Calculated properties

| crystal | space group | system | measured | functional | remark | result |
|---|---|---|---|---|---|---|
| rhombohedral TaNbCN | No. 166 | - | - | r²SCAN | - | lattice parameter along the a axis 3.147 Å; lattice constant c 30.94 Å |
| Hf2Zr3CrN6 | P-3m1 | Ti substituting for Zr (site 2 of 2), 1 in 9 | - | r²SCAN | - | DOS within ~0.4 eV of EF 0.289 states/eV per atom; spin polarisation in the vicinity of the Fermi level -16.47 %; net μ_spin per cell 5.551 Bohr magnetons; maximum local spin moment 2.209 Bohr magnetons |
| trigonal HfTi2Te6 | No. 162 | - | - | r2SCAN+D3(BJ) | - | volume per atom 28.3 Å^3/atom |
| La2Pd4InSi3 | P-4m2 | Pt substituting for Pd (site 3 of 3), 1 in 16 | - | r²SCAN | - | lattice parameter along the a axis 4.324 Å; lattice constant c 10.36 Å; mean dopant–neighbour distance over the 5 closest atoms 2.584 Å; lattice volume change on a per-atom basis -0.028 % |
| monoclinic Mg2Hg2TeSe3 | No. 6 | - | - | r²SCAN | - | CBM effective mass 0.11 m_e |
| Hf4PtAu7Al4 | Imm2 | close pair | - | GGA-PBEsol | - | DOS within ~0.4 eV of EF 0.292 states/eV per atom |
| hexagonal Sc3Cu4Si2 | No. 189 | Cu_Si[0] center, 27 atoms per supercell | - | rev-vdW-DF2 | - | DOS within ~0.4 eV of EF 0.616 states/eV per atom |
| (100) tetragonal LaIrPdGa2 surface | No. 129 | 4.3 Å thick layer | - | HSE | doubtful: it includes the strain energy of another functional's geometry | specific surface energy 1.04 J m-2 |
| tetragonal Y3Zn | No. 123 | V_Y[0] center (4-fold site), 32 atoms per supercell | - | r²SCAN | - | mean radial shift ⟨Δr⟩ of the defect's first neighbours (negative if inward) -0.026 Å; max. displacement of host atoms 0.085 Å |
| BaAlSnH | P3m1 | - | - | r2SCAN+rVV10 | - | CBM effective mass 0.36 m_e |
| (010) monoclinic La3Co2Ga3 surface | No. 12 | 4.4 Å thick layer | - | r²SCAN | - | computed band-gap energy 0.00 eV |
| (100) tetragonal Ti2TaNi2Al5 surface | No. 127 | 17.2 Å thick layer | - | BEEF-vdW | - | work function φ 4.26 eV |
| tetragonal La10Sn4O3 | No. 139 | Bi_Sn center (9-fold site), substitution level 1/8 | - | r2SCAN+SOC | - | DOS within ~0.4 eV of EF 0.852 states/eV per atom |
| (10-10) trigonal GaAl5 surface | No. 164 | 7.4 Å thick layer | - | GGA-PBEsol | - | specific surface energy 0.98 J m-2 |
| Heusler TaCo2Al | - | - | a = 5.931 Å (powder, X-ray diffraction) | r²SCAN | - | lattice parameter along the a axis 5.922 Å |
| triclinic La8Ru3Pt2 | No. 2 | Pt_La[0] center (next to 2 Pt and 2 Ru), 26 atoms per supercell | - | vdW-DF2 | - | DOS within ~0.4 eV of EF 0.766 states/eV per atom |